Calculated properties

cubic cesium silver iron chloride, (110) facet, t$_{film}$ = 10.7 Å | DFT-r2SCAN (remark: not the ground state) | calculated E$_{gap}$: 0.74 eV [measured: bulk Cs2AgFeCl6 (Fm-3m): band gap 1.55 eV]
monoclinic TiNi$_{3}$Si$_{4}$ (Pm), point defect $\mathrm{V_{Ti}}^{×}$, supercell size: 32 atoms | DFT-HSE06 | density of states within about 0.4 eV of the Fermi energy: 0.338 states/eV per atom
HfTiGe2O8 (P2), neutral Ge vacancy (site 2 of 2), 24-atom cell, from the pure elements | r²SCAN+D3(BJ) | ΔE$_{f}$: 11.30 eV
trigonal ZrMoS$_{4}$ (P$\bar{3}$m1), point defect $\mathrm{S_{i}}^{×}$, 48-atom cell, chemical potentials of the pure elements | DFT (LDA) (remark: doubtful: it includes the strain energy of another functional's geometry) | ΔE$_{f}$: 0.54 eV
L12 TiPt$_{3}$ (Pm$\bar{3}$m), point defect $\mathrm{Zr_{Ti}}$, 12.5% Zr substitution | r²SCAN+SOC | density of states within about 0.4 eV of the Fermi energy: 0.574 states/eV per atom
monoclinic Pt$_{3}$Ge$_{2}$Si$_{2}$ (C2/m) | PET-OMAD-S (machine-learned potential) | heat of formation: -0.51 eV per atom
tetragonal K$_{3}$InBr$_{4}$ (I4/mmm), (100) facet, t$_{film}$ = 13.1 Å | DFT (LDA) | ionization potential: 5.05 eV
Si6GeSn5 (Cm), neutral Si vacancy (site 4 of 6), 36-atom cell | AM05 | density of states within about 0.4 eV of the Fermi energy: 0.215 states/eV per atom